Crystal, Symmetry, Functional, Remark, Result, lab value
AuKSe, Cmcm, r2SCAN, -, high-frequency dielectric constant 4.85, -
PdK2Br6, Fm-3m, r²SCAN+rVV10, -, theoretical band gap 0.49 eV, -
AlTcHf2, Fm-3m, r2SCAN, -, calculated density 11.13 g/cc; E_hull (compound itself excluded from the hull) 101 meV atom⁻¹; cohesive energy 6.09 eV per atom; D(EF) 0.38 per eV per atom, -
CdLi5O3, C2/m, r2SCAN, -, average volume per atom 9.9 A^3/atom, -
Nb4ErC5, P63/mmc, r2SCAN, -, average volume per atom 12.0 A^3/atom, -
Ni3N, P6322, PBEsol, -, bulk resistivity at room temperature 26.1 μΩ·cm, "Ni3N (hexagonal, P6322): resistivity 75 μΩ cm"
Ga2S3, Imm2, r²SCAN+rVV10, without LO-TO splitting, top zone-centre optical mode 407 cm⁻¹, "Ga2S3 (Cc): highest zone-centre phonon 411 cm⁻¹ (powder, infrared spectroscopy)"
SrPdSi, P213, r2SCAN, -, calculated density 5.30 g/cc; E_hull (compound itself excluded from the hull) -59 meV atom⁻¹; cohesive energy 4.33 eV per atom; D(EF) 0.20 per eV per atom, -